Grüneisen parameter at 300 K, by material and method

### zircon-type ZrSiO4
| source | value | notes |
|---|---|---|
| PBEsol, quasi-harmonic to first order | 0.69 | calculated |
| PBEsol | 0.703 | calculated |
| r2SCAN, quasi-harmonic to first order | 0.74 | calculated |
| r²SCAN | 0.75 | calculated |
| a learned potential, quasi-harmonic to first order, on a structure that the potential relaxed and DFT didn't | 0.68 | calculated |
| first-order quasi-harmonic phonons in HSE06 (with r2SCAN's k-mesh correction) | 0.76 | calculated |
| LDA | 0.629 | calculated |
| PET-OMAD-S (machine-learned potential) | 0.681 | calculated |
| expt. | 1.071 | zircon, 298 K |
| expt. | 0.89 | zircon, from thermal expansion, bulk modulus and specific heat, from elastic constants |

### B2 CsCl
| source | value | notes |
|---|---|---|
| PBEsol | 2.284 | calculated |
| LDA | 2.111 | calculated |
| PET-OMAD-S (machine-learned potential) | 2.299 | calculated |
| PBEsol, quasi-harmonic to first order | 2.31 | calculated |
| expt. | 1.98 | CsCl structure, low-temperature limit (T to 0 K) |
| expt. | 1.97 | expansion |
| expt. | 2.03 | CsCl type, 298 K |
| expt. | 2.043 | CsCl type, 286 K |

### white tin (Sn)
| source | value | notes |
|---|---|---|
| r²SCAN | 2.27 | calculated |
| expt. | 2.11 | 293 K |
| expt. | 2.03 | at normal volume (V/V0 = 1) |
| expt. | 2.14 | tetragonal, 298 K |
| expt. | 2.1 | - |

### Be2SiO4 (R-3)
| source | value | notes |
|---|---|---|
| a learned potential, quasi-harmonic to first order, on a structure that the potential relaxed and DFT didn't | 0.62 | calculated |
| expt. | 1.02 | phenacite, high-temperature limit, thermal expansion |

### bcc Nb
| source | value | notes |
|---|---|---|
| PBEsol | 1.665 | calculated |
| PBE | 1.701 | calculated |
| LDA | 1.645 | calculated |
| r²SCAN | 1.747 | calculated |
| PET-OMAD-S (machine-learned potential) | 1.617 | calculated |
| expt. | 1.59 | bcc |

### Mo (Im-3m)
| source | value | notes |
|---|---|---|
| PET-OMAD-S (machine-learned potential) | 1.686 | calculated |
| PBEsol | 1.644 | calculated |
| r²SCAN | 1.628 | calculated |
| PBE | 1.702 | calculated |
| LDA | 1.613 | calculated |
| expt. | 1.55 | 298 K, ultrasonic bulk modulus with handbook expansion and heat capacity |
| expt. | 1.58 | - |
| expt. | 1.57 | 293 K, from expansion |
| expt. | 1.63 | bcc |

### Ni (Fm-3m)
| source | value | notes |
|---|---|---|
| r²SCAN | 1.87 | calculated |
| expt. | 1.88 | fcc, 298 K, from expansion, compressibility and heat capacity |
| expt. | 1.91 | - |

### Zn2SiO4 (R-3)
| source | value | notes |
|---|---|---|
| r2SCAN, quasi-harmonic to first order | 0.09 | calculated |
| first-order quasi-harmonic phonons in HSE06 (with r2SCAN's k-mesh correction) | 0.22 | calculated |
| r²SCAN | 0.1 | calculated |
| expt. | 0.52 | willemite, high-temperature limit, thermal expansion |